[GGA-PBEsol] L21 AlHfPd₂: lattice constant a = 6.347 Å, density = 10.87 g/cm³, mean distance to the nearest neighbour = 2.748 Å, shortest distance from Al to its first shell of neighbours = 2.748 Å, longest distance from Al to its first shell of neighbours = 2.748 Å; vs observed: a = 6.376 Å (polycrystal, powder XRD)
[GGA-PBEsol] bcc niobium metal: lattice constant a = 3.269 Å, density = 8.832 g/cm³, mean distance to the nearest neighbour = 2.831 Å, mean distance from Nb to its 8 nearest neighbours = 2.831 Å; vs observed: a = 3.3 Å (293 K, X-ray diffraction), density = 8.55 g/cm³ (annealed sheet)
[GGA-PBEsol] Ruddlesden-Popper strontium orthotitanate, under uniaxial strain of -1% in the [001] direction: lattice constant a = 3.886 Å, lattice constant c = 12.40 Å, density = 5.093 g/cm³, mean distance to the nearest neighbour = 2.091 Å, shortest distance from Ti to its first shell of neighbours = 1.943 Å, longest distance from Ti to its first shell of neighbours = 1.971 Å; vs observed: unstrained Sr2TiO4 (I4/mmm): density = 4.7 g/cm³; unstrained Sr2TiO4 (Ruddlesden-Popper, I4/mmm): a = 3.89, c = 12.7 Å
[GGA-PBEsol] sellaite (magnesium fluoride), under 6 GPa: lattice constant a = 4.538 Å, lattice constant c = 3.011 Å, density = 3.337 g/cm³, mean distance to the nearest neighbour = 1.941 Å, shortest distance from Mg to its first shell of neighbours = 1.941 Å, longest distance from Mg to its first shell of neighbours = 1.968 Å; vs observed: MgF2 (sellaite, rutile type, P42/mnm) at ambient pressure: a = 4.621, c = 3.05 Å (291 K, X-ray diffraction); MgF2 (tetragonal, P42/mnm) at ambient pressure: density = 3.177 g/cm³ (single crystal, 298 K)